Computed values

Crystal & Space group & Case & expt. & Method & Remark & Result \\
\hline
tetragonal TiLaSb$_2$ & P4/nmm & (1 0 0) surface plane, 12.7 Å thick film & - & HSE & doubtful: it includes the strain energy of another functional's geometry & surface energy γ 1.1 J m⁻² \\
rhombohedral AgCo$_7$Ta$_4$ & R$\bar{3}$m & - & - & BEEF-vdW & - & density of states N(E) averaged over approximately E$_F$ ± 0.4 eV 1.495 states/eV per atom; spin polarization near E$_F$ -11.23 %; largest atomic spin magnetic moment 0.300 Bohr magnetons \\
hexagonal LiO & P6$_3$/mmc & - & optical gap 3.0 eV (powder, 295 K, UV/Vis diffuse reflectance) & r²SCAN+SOC & - & calculated maximum gap around the Fermi energy 2.833 eV; calculated energy of the lowest unoccupied state relative to the highest occupied state 2.833 eV \\
tetragonal ordered In$_{0.4}$Ga$_{0.6}$P & I$\bar{4}$m2 & - & In0.4Ga0.6P (alloy, F-43m): band gap 1.85 eV (approximate; 30-35 nm film made by In ion implantation of GaP(111) and annealing) & HSEsol+SOC & - & calculated E$_g$ (direct) 1.814 eV \\
monoclinic MnHfO$_4$ & P2/c & point defect F$_\text{O}$ (next to 2 Hf and 1 Mn), 1/16 substitution & - & r²SCAN+rVV10 & not the ground state & calculated maximum gap around the Fermi energy 0.923 eV; calculated energy of the lowest unoccupied state relative to the highest occupied state 0.923 eV \\
rhombohedral ordered PbS$_{0.2}$Te$_{0.8}$ & R$\bar{3}$m & (11$\bar{2}$0) surface plane, 4.5 Å thick film & - & r²SCAN & - & surface energy γ 0.2 J m⁻² \\
orthorhombic Ni$_3$Pd$_2$CoMn$_2$ & Pmm2 & - & - & r²SCAN+rVV10 & - & density of states N(E) averaged over approximately E$_F$ ± 0.4 eV 0.605 states/eV per atom; spin polarization near E$_F$ -45.12 %; largest atomic spin magnetic moment 3.958 Bohr magnetons \\
La3Y2ScTe6 & C2/m & neutral Te vacancy (next to 3 La, 2 Sc and 1 Y), 36-atom cell & - & r²SCAN & - & mean outward relaxation of the nearest neighbours around the defect 0.048 Å; maximum displacement of a host atom from its unrelaxed position 0.214 Å \\
monoclinic PtSnTaS$_6$ & Cm & - & - & HSE & - & calculated band gap E$_g$ 0.0 eV \\
UNi$_2$P$_2$ & I4/mmm & point defect Zn$_{Ni}$, 1 in 10 & - & GGA-PBEsol & - & length of lattice vector a 3.671 Å; lattice constant c 10.20 Å; average distance from the dopant site to its 4 nearest neighbors 2.363 Å; ΔV/V (per-atom volumes) 1.417 % \\
L10 PtNi & - & point defect Co$_\text{Ni}$, 1/16 substitution & - & HSE & doubtful: the run may have ended in a false, metastable or unconverged electronic or spin state & density of states N(E) averaged over approximately E$_F$ ± 0.4 eV 0.310 states/eV per atom; spin polarization near E$_F$ -32.54 %; net magnetic moment of the simulation cell (spin only) 26.56 Bohr magnetons; largest atomic spin magnetic moment 2.461 Bohr magnetons \\
monoclinic ordered GaP$_{0.8}$Sb$_{0.2}$ & Cm & - & - & ωB97X & - & calculated maximum gap around the Fermi energy 5.041 eV; calculated energy of the lowest unoccupied state relative to the highest occupied state 5.041 eV \\